Computed values

Calculations on V<sub>3</sub>CrRu<sub>6</sub>Zn<sub>2</sub> (P-3m1) with r2SCAN yield an average volume per atom of 13.2 Å^3/atom.
Calculations on Ti3Ni4As4 (Pm) with r2SCAN+rVV10 yield a net spin moment of 0.00 μB per atom.
With HSEsol, we obtain for Fr<sub>2</sub>CuAlF<sub>6</sub> (C2/m) a net spin moment of 0.00 μB per atom.
With the learned potential PET-OMATPES, at its own relaxed structure and not DFT's, we obtain for MnAl<sub>2</sub> (P3<sub>1</sub>12) a MLIP-relaxed volume of 14.05 Å^3/atom, a MLIP formation energy (MLIP-relaxed structures) of -0.232 eV/atom and a machine-learned force field energy above the hull of competing phases at MLFF-optimised geometries of 60 meV atom⁻¹.
Calculations on HgO (F-43m) with r2SCAN+rVV10 yield a formation enthalpy of -0.25 eV/atom. Measurements on HgO (montroydite, Pnma) find a formation enthalpy of -21.71 kcal/mol (red form).
Calculations on Bi2O3 (P63mc) (compare: structure) with RPBE yield a RPBE equilibrium volume of 16.67 Å^3/atom and a RPBE enthalpy of formation ΔH<sub>f</sub> at 0 K of -0.982 eV/atom. When Bi2O3 (P-421c) is measured, the volume is 16.88 Å³/atom (diffraction). When Bi2O3 (monoclinic, P21/c) is measured, the formation enthalpy is -574 kJ/mol (298 K).
With PBEsol, we obtain for YMn2AlC (Cmcm) a bulk modulus of 138 GPa.
Calculations on Ba<sub>4</sub>HfIr<sub>2</sub>O<sub>12</sub> (R-3m) with r2SCAN yield a formation enthalpy of -2.38 eV/atom.
With r2SCAN, we obtain for Fe<sub>6</sub>TeO<sub>12</sub> (R-3) a bulk modulus of 147 GPa.
With r2SCAN+U, we obtain for Ni<sub>2</sub>MoO<sub>5</sub> (P1) a formation enthalpy of -1.51 eV/atom.
Calculations on Y7B3 (Cmcm) with r2SCAN yield a formation enthalpy of -0.21 eV/atom.
Calculations on PtV<sub>2</sub>Te<sub>3</sub> (Pmmn) with r2SCAN+rVV10 yield an average volume per atom of 26.3 Å^3/atom.
Calculations on SrRu<sub>2</sub>O<sub>4</sub> (I4<sub>1</sub>md) (without spin polarization) with r2SCAN yield a calculated minimum direct band gap of 0.25 eV.
Calculations on HfTiCr<sub>2</sub>Mn<sub>2</sub> (Imm2) with r2SCAN (remark: the magnetic order is undecided) yield a maximum local magnetic moment of 2.69 Bohr magnetons, a μ<sub>0M</sub> of 0.00 T and a magnitude of the spin polarization at the Fermi level of 3 %.
Calculations on Ni<sub>3</sub>GaAs<sub>3</sub> (Pm) with r2SCAN+rVV10 yield a density of 7.36 g/cm^3, a formation energy ΔE<sub>cp</sub> relative to the most competing phases of 53 meV atom⁻¹, an E<sub>coh</sub> per atom of 4.15 eV/atom and a total DOS at the Fermi energy of 0.40 per eV per atom.
With r2SCAN, we obtain for Mg<sub>4</sub>GeSiO<sub>8</sub> (F-43m) an average volume per atom of 9.7 Å^3/atom.